First-principles data

## NaAlS2 [P-3m1]
PBEsol+D3(BJ) results
E_form: -1.45 eV per atom

## Ga3AlAsBi3 [No. 25]
HSE06 results
E_form: -0.12 eV per atom

## Cu2SnAs2 [I-42d]
PBEsol results
E_form: 0.16 eV per atom

## NbWS2Se2 [No. 164]
r2SCAN+D3(BJ)-ATM results
E_form: -0.95 eV per atom

## Mg2HgS2Te [No. 44]
vdW-DF results
remark: doubtful: it includes the strain energy of another functional's geometry
E_form: -1.00 eV per atom

## Ti3Co3Si2Ge [P-6]
r2SCAN results
E_form: -0.69 eV per atom

## Pb3LaSe4 [Cmmm]
MS-B86bl results
remark: doubtful: it includes the strain energy of another functional's geometry
E_form: -0.83 eV per atom

## NaBi2TaO6 [No. 146], R3-type order, 29% pairs of dissimilar atoms
PBEsol results
E_form: -1.94 eV per atom

## La3PdNi2 [No. 123]
PBEsol results
E_form: -0.36 eV per atom

## SrMnAlIn2 [No. 123]
PBEsol results
remark: not the ground state; doubtful
E_form: -0.11 eV per atom

## Ca2RhPt3 [No. 166]
LDA results
E_form: -0.87 eV per atom

## Cd3Mg4SSe6 [No. 8]
PBEsol results
E_form: -0.95 eV per atom

## Tl2GeI4 [I4/mmm]
PET-OMAD-S (machine-learned potential) results
E_form: -0.56 eV per atom

## Mg2Mn2S3Se [R3m]
r2SCAN results
remark: not the ground state
E_form: -1.32 eV per atom

## ordered In0.25Al0.75P0.75As0.25 [No. 25]
PBEsol results
E_form: -0.44 eV per atom

## NiAs-type PtBi
r2SCAN results
E_form: -0.28 eV per atom

## TiVMo2N2 [No. 38]
MACE-MPA-0 (machine-learned potential) results
E_form: -0.76 eV per atom

## ordered Ga0.875Al0.125Te0.375Se0.625 [No. 156]
LDA results
remark: doubtful: it includes the strain energy of another functional's geometry
E_form: -0.45 eV per atom

## Zr2TiCo3Cu6 [No. 63]
r2SCAN+rVV10 results
remark: doubtful: it includes the strain energy of another functional's geometry
E_form: -0.10 eV per atom

## SrPb5Te6 [No. 12]
AM05 results
remark: doubtful: it includes the strain energy of another functional's geometry
E_form: -0.63 eV per atom

## Sr2SbI [No. 166]
r2SCAN results
E_form: -1.65 eV per atom

## Ni2RuAl4 [No. 160]
LDA results
remark: doubtful: it includes the strain energy of another functional's geometry
E_form: -0.21 eV per atom

## Zr2STe3 [P-3m1]
LDA results
remark: doubtful: it includes the strain energy of another functional's geometry
E_form: -1.06 eV per atom

## Ba2CuCd4Al3 [No. 115]
MACE-MPA-0 (machine-learned potential) results
E_form: -0.16 eV per atom

## Mg3Hg3Se4Te2 [No. 156]
SG4 results
E_form: -0.56 eV per atom

## SrCd2Pt [No. 63]
HSE06 results
E_form: -0.60 eV per atom

## MgLaCo2Sb2 [No. 164]
HSE06 results
remark: doubtful: it includes the strain energy of another functional's geometry
E_form: -0.37 eV per atom

## TiAl3-type VPt3
rev-vdW-DF2 results
E_form: -0.46 eV per atom
observed: formation enthalpy = -110 kJ/mol (direct synthesis calorimetry at 1473 K)

## ordered Hf0.5Zr0.5OSe [No. 25]
rSCAN results
E_form: -2.48 eV per atom

## Pb3Mg2S5 [No. 139]
optB88-vdW results
remark: doubtful: it includes the strain energy of another functional's geometry
E_form: -1.01 eV per atom

## HfTaS2Te2 [P3m1]
rVV10 results
E_form: -0.91 eV per atom

## ordered Ba3Si0.5Ge0.5O [No. 123]
SevenNet-l3i5 (machine-learned potential) results
E_form: -1.24 eV per atom